Sr2ThS4 (space group Cmmm, no. 65) by SevenNet-l3i5 (machine-learned potential) -> G_VRH 19.77 GPa, E_VRH 49.92 GPa, Poisson's ratio (Hill) 0.263, polycrystalline longitudinal sound velocity 3.904 km/s, aggregate shear-wave velocity VS 2.215 km/s, Debye temperature from elastic constants 232.1 K
InGa4As2Sb3 (space group Imm2, no. 44), biaxial ε∥ = +1%, (001) plane by MACE-MPA-0+D3(BJ) (machine-learned potential) -> lowest optical phonon frequency at Γ (imaginary shown as negative) 42.89 cm-1
La3Tl3S3TeSe2 (space group Cm, no. 8) by r2SCAN -> volume per atom 32 Å³ per atom
LaGeN2F (space group Cmcm), -0.8% uniaxial strain along [100] by GW (G₀W₀@r²SCAN) -> theoretical lowest direct bandgap 2.870 eV
perovskite Ti3AlC by PBEsol -> Poisson's ratio (Hill) 0.228, polycrystalline longitudinal sound velocity 8.495 km/s, aggregate shear-wave velocity VS 5.040 km/s, Debye temperature from elastic constants 686.4 K [measured: Poisson's ratio = 0.25 (powder)]
CoPtCu (space group P4/nmm, no. 129) by PBEsol -> volume per atom 12 Å³ per atom
Hf2Mn3Ir (space group R-3m, no. 166), biaxial ε∥ = -3%, (11-20) plane by HSEsol (remark: not the ground state; doubtful) -> volume per atom 16 Å³ per atom
Ba4In2AlGaO10 (space group Imm2) by AM05 (remark: doubtful: it includes the strain energy of another functional's geometry) -> E_mix (ref. Ba2InGaO5 and Ba2InAlO5, both Ima2) -0.272 meV per atom
HfRh2Cu (space group P4/mmm, no. 123) by PBEsol -> lowest optical phonon frequency at Γ (imaginary shown as negative) 126.7 cm-1, phonon-limited basal-plane resistivity at 300 K 19.75 micro-ohm cm, phonon-limited resistivity along the c axis at 300 K 30.62 micro-ohm cm, electron-phonon coupling strength λ 0.326, electron mean free path at 300 K 6.588 nm
NaRhSe2 (space group R3m, no. 160) by PBEsol (remark: without LO-TO splitting) -> highest optical phonon frequency at Γ 249 cm-1
In2Al3As4Bi (space group R3m) by PBEsol -> lowest optical phonon frequency at Γ (imaginary shown as negative) 27.91 cm-1, lattice thermal conductivity (κxx + κyy + κzz)/3 at 300 K 7.890 W/mK, κL (⊥ c, 300 K) 9.858 W/mK, average κL at 300 K (isotopically pure) 7.894 W/mK
Cd2MnS3 (space group P63mc, no. 186) by SOGGA (remark: not the ground state) -> formation enthalpy -0.5 eV/atom
chalcopyrite ZnSnN2 by AFQMC -> E_coh 3.725 eV/atom
TiTa2VC3 (space group R3m, no. 160) by r²SCAN+D3(BJ) -> D(E) averaged from about 0.2 eV below to about 0.2 eV above EF 0.616 states/eV per atom
In2Ga5As6Sb (space group R3m, no. 160) by PET-OMAD-S (machine-learned potential) -> G_VRH 29.50 GPa, E_VRH 75.49 GPa, C11 102.1 GPa, C12 36.58 GPa, C13 30.15 GPa, C33 115.5 GPa
ScZn3AlO6 (space group R3m, no. 160) by LDA -> theoretical energy gap 2.1 eV